Calculated properties

| Crystal | Space group | System | Method | Remark | Calculated direct band gap [eV] | experimental value |
|---|---|---|---|---|---|---|
| monoclinic In<sub>3</sub>GaSe<sub>3</sub>S | Cm, no. 8 | - | r²SCAN+rVV10 | - | 0.973 | - |
| 2H-molybdenum ditelluride | P6<sub>3</sub>/mmc, no. 194 | +2% (0001) biaxial strain | LDA (VWN) | - | 0.851 | MoTe2 (P63/mmc): smallest direct gap = 1.06 eV (roughly, as the A exciton's energy, at an unstated temperature, by spectroscopic ellipsometry, on exfoliated multilayer flakes) |
| rhombohedral TiSn<sub>3</sub>S<sub>5</sub>Se<sub>3</sub> | R3m, no. 160 | lattice parameters set to ZrSn<sub>3</sub>S<sub>5</sub>Se<sub>3</sub> values | PBEsol | doubtful: the gap is so narrow that the bands may be crossed or inverted | 0.098 | - |
| rhombohedral rubidium cesium bromide RbCsBr<sub>2</sub> | R-3m, no. 166 | - | r2SCAN | - | 4.876 | - |
| monoclinic BeCd<sub>3</sub>Te<sub>3</sub>S | Cm, no. 8 | - | B1WC | - | 1.797 | - |
| trigonal AlPSiSe | P3m1, no. 156 | - | rev-vdW-DF2 | - | 1.666 | - |
| rhombohedral lead hafnate | R3m, no. 160 | - | LDA | - | 2.999 | PbHfO3 (perovskite, Pbam): band gap = 3.4 eV (optical measurement) |
| orthorhombic Al<sub>4</sub>P<sub>3</sub>Sb | Amm2, no. 38 | +1% axial strain in the [100] direction | HSE06 | - | 1.204 | - |